DFT results

PbHfO3 [R3c] | r²SCAN+rVV10 | shear modulus 64 GPa | Young modulus 163 GPa
TiSnO3 [I4] | DFT (r2SCAN) | magnetic moment per atom 0.0 Bohr magnetons per atom
CsSb3O8 [P-3m1] | DFT (r2SCAN) | magnetic moment per atom 0.0 Bohr magnetons per atom
ZnGa4ON4 [R3m] | DFT (r2SCAN) | cell volume per atom 12 Å³/atom
ZnCN2 [R-3m] | DFT (r2SCAN) | D_calc 4.13 g/cm^3 | decomposition energy (negative if stable) 52 meV/atom | cohesive energy 4.76 eV per atom
VSi2N4 [P63/mmc] | r²SCAN+rVV10 | cell volume per atom 10 Å³/atom
Sc3P2S [P63/mmc], spin-orbit: if heavy | DFT (r2SCAN) | phonon-limited resistivity at 300 K along the most conductive direction (r2SCAN, with any spin-orbit correction) 11.91 μΩ·cm | resistivity anisotropy ρ_max/ρ_min (r2SCAN, with any spin-orbit correction) 9.45 | r2SCAN Ziman electron-phonon resistivity at 77 K, SOC-corrected where applicable 1.37 μΩ·cm | r2SCAN phonon-limited temperature coefficient of resistivity α at 300 K with any correction for spin-orbit coupling 0.409 % per K | τ_Drude (300 K, r2SCAN, SOC-corrected where applicable) 25.4 fs | ħω_p (r²SCAN) 3.37 eV
La2GeP2O2 [P-4m2] | r²SCANh | magnetic moment per atom 0.0 Bohr magnetons per atom
YTaB4 [P6/mmm], (10-12) surface | DFT (r2SCAN) | specific surface energy 2.5 J/m^2
perovskite CaNiH3 | DFT (r2SCAN) | minimum principal-axis plasma energy ħω_p,min 5.34 eV | plasma frequency anisotropy ω_p,mid/ω_p,max along the principal axes 1 | flat-surface solar absorptance 38 % | light transmittance τ_v of a layer of thickness 200 nm under daylight illumination 5 % | negative of the ratio of the real to the imaginary part of the permittivity at 555 nm 0.00 | 555 nm reflectivity 13 %
Rb3ReO5 [P-1], (012) surface | DFT (r2SCAN) (remark: perhaps lowered by a distortion) | specific surface energy 0.2 J/m^2
rhombohedral Sb2Te3 [R-3m] | hybrid DFT (HSE06) (remark: without spin-orbit coupling) | theoretical energy band gap 0.4 eV; vs experimental value: band gap = 0.28 eV
Al2VS4 [R-3m] | hybrid DFT (HSE06) | theoretical energy band gap 1.8 eV
YBe2(BO3)2(OH)·H2O [P1] | HSE06 with spin-orbit coupling | difference between the direct and fundamental band gaps (HSE06+SOC) 0.07 eV | HSE06 band gap reduction due to spin-orbit coupling 0.00 eV
B2 PdCu [Pm-3m], (211) facet | DFT (r2SCAN) | electron work function 4.8 eV
Ca3(AsO4)2 [P21/c], (10-1) facet | DFT (r2SCAN) | specific surface energy 0.7 J/m^2
BaPbAl4O8 [Pm] | DFT (r2SCAN) | heat of formation -3.0 eV per atom
Ta3B2S3 [P3m1] | anisotropic Eliashberg theory in r²SCAN | anisotropic Migdal–Eliashberg critical temperature T_c calculated with r²SCAN 0.2 K
delafossite CuGaO2, temperature: 300 | DFT (r2SCAN) | c-axis κ_lat at 300 K from first-principles Boltzmann transport (r²SCAN) 41.99 W/(m·K)
MgSnN2 [I-42d] | a model fitted to full electron-phonon transport (PBEsol, on bands fitted to HSE06's) | optimized power factor S²σ for electron doping (directional mean, model calibrated on full matrix elements) 13 μW/(cm K²)
LiYMgWN4 [P21/c] | r²SCAN, of the electrons alone, at long wavelengths | n_max − n_min 0.090 | refraction index 2.282
Sc2Ni2GeTe [I-42d] | DFT (r2SCAN) | cell volume per atom 18 Å³/atom
Tl2SnS3 [Pnma] | r²SCAN+rVV10 | D_calc 6.21 g/cm^3 | cohesive energy 3.37 eV per atom; vs experimental value: Tl2SnS3 (monoclinic, C2/m): density = 6.27 g/cm³
Na2InHf2N4F [R-3m], (0001) facet | DFT (r2SCAN) (remark: may be polar) | specific surface energy 1.1 J/m^2